Within DFT (LDA), AlGa₃O₄ [C2] is found to have a direction-averaged optical dielectric constant of 4.607 and a directionally averaged long-wavelength refractive index of 2.147.
Within DFT (r2SCAN), Zn₂SeSF₂ [P1] is found to have a direction-averaged optical dielectric constant of 3.519 and a directionally averaged long-wavelength refractive index of 1.876.
Lu2C3N6 [R-3c] was studied in SG4, where its direction-averaged optical dielectric constant equals 3.873, its directionally averaged long-wavelength refractive index equals 1.968 and its signed birefringence (nε − nω) equals 0.603.
Within SG4, KNaSn2Cl6 [R3] (remark: doubtful) is found to have a direction-averaged optical dielectric constant of 3.162, a directionally averaged long-wavelength refractive index of 1.778 and a signed birefringence (nε − nω) of -0.024.
Within r2SCAN+D3(BJ), rutile germanium dioxide [P4₂/mnm] is found to have a direction-averaged optical dielectric constant of 4.014, a directionally averaged long-wavelength refractive index of 2.003 and a signed birefringence (nε − nω) of 0.080. Experimentally, it has an electronic permittivity of 4.1 (in the basal plane) and a refractive index of 2.05 (tetragonal, rutile). Experimentally, GeO2 (hexagonal, P3121) has a size of the birefringence of 0.04.
Within GAM, Ga5InN6 [P3m1] (remark: doubtful) is found to have a direction-averaged optical dielectric constant of 6.204 and a directionally averaged long-wavelength refractive index of 2.491.
Within DFT (r2SCAN), BaAlInSe₂Te₂ [Ama2] is found to have a direction-averaged optical dielectric constant of 5.788 and a directionally averaged long-wavelength refractive index of 2.406.
Within DFT (PBEsol), ScAl3N4 [Pm] is found to have a direction-averaged optical dielectric constant of 5.271 and a directionally averaged long-wavelength refractive index of 2.296.
Within SG4, MgZrIrGa [F4̄3m] (remark: doubtful) is found to have a direction-averaged optical dielectric constant of 19.54 and a directionally averaged long-wavelength refractive index of 4.420.
Within DFT (PBEsol), Na3TiF7 [R3m] is found to have a direction-averaged optical dielectric constant of 2.183, a directionally averaged long-wavelength refractive index of 1.478 and a signed birefringence (nε − nω) of 0.009.
H₄PF [P4̄3m] was studied in DFT (r2SCAN), where its direction-averaged optical dielectric constant equals 3.027, its directionally averaged long-wavelength refractive index equals 1.740 and its signed birefringence (nε − nω) equals 0.000.
Zn₂Si₂P₂SbAs [C2] was studied in DFT (PBEsol) (remark: doubtful), where its direction-averaged optical dielectric constant equals 13.12 and its directionally averaged long-wavelength refractive index equals 3.623.
Within DFT (PBEsol), Ra₂AsI [R3̄m] (remark: doubtful) is found to have a direction-averaged optical dielectric constant of 6.339 and a directionally averaged long-wavelength refractive index of 2.518.
Ca₂In₂O₅ [I4̄2m] was studied in HLE16, where its direction-averaged optical dielectric constant equals 3.468, its directionally averaged long-wavelength refractive index equals 1.862 and its signed birefringence (nε − nω) equals 0.062.
zinc-blende AlP [F-43m] was studied in r2SCAN+D3(BJ)-ATM, where its direction-averaged optical dielectric constant equals 7.316, its directionally averaged long-wavelength refractive index equals 2.705 and its signed birefringence (nε − nω) equals 0.000. When it is measured, the electronic permittivity is 7.4 (cubic) and the refractive index is 3 (zincblende, 298 K).
Au₂Al₂SeS₃ [P1] was studied in DFT (PBEsol) (remark: doubtful), where its direction-averaged optical dielectric constant equals 9.474 and its directionally averaged long-wavelength refractive index equals 3.078.
Cs₃NaMoWO₈ [P3m1] (-1% biaxial strain in the (0001) plane) was studied in r2SCAN+D3(BJ)-ATM, where its direction-averaged optical dielectric constant equals 2.755, its directionally averaged long-wavelength refractive index equals 1.660 and its signed birefringence (nε − nω) equals 0.030.
Within r2SCAN+D4, KCuC₂ [C2/m] is found to have a direction-averaged optical dielectric constant of 3.838 and a directionally averaged long-wavelength refractive index of 1.959.
Sr₂HfS₄ [Pbam] was studied in r2SCAN+D3(BJ), where its direction-averaged optical dielectric constant equals 5.388 and its directionally averaged long-wavelength refractive index equals 2.321.
Within DFT (r2SCAN), AgAcPb₂Se₄ [I4/mmm] (on the lattice of NaAcPb2Se4) (remark: doubtful) is found to have a direction-averaged optical dielectric constant of 11.42 and a directionally averaged long-wavelength refractive index of 3.380.
MgCdZn2TeS3 [Cm] was studied in DFT (PBEsol) (remark: doubtful), where its direction-averaged optical dielectric constant equals 6.363 and its directionally averaged long-wavelength refractive index equals 2.523.
AgAuPbO₂ [C2/c] was studied in DFT (PBEsol) (remark: doubtful), where its direction-averaged optical dielectric constant equals 9.027 and its directionally averaged long-wavelength refractive index equals 3.005.
ZnCdGa₄O₈ [C2/m] (+3.6% shear strain between [001] and [010]) was studied in DFT (PBEsol) (remark: doubtful), where its direction-averaged optical dielectric constant equals 4.713 and its directionally averaged long-wavelength refractive index equals 2.171.
Within DFT (PBEsol), yttrium fluorosulfide [Pnma] is found to have a direction-averaged optical dielectric constant of 4.610 and a directionally averaged long-wavelength refractive index of 2.147.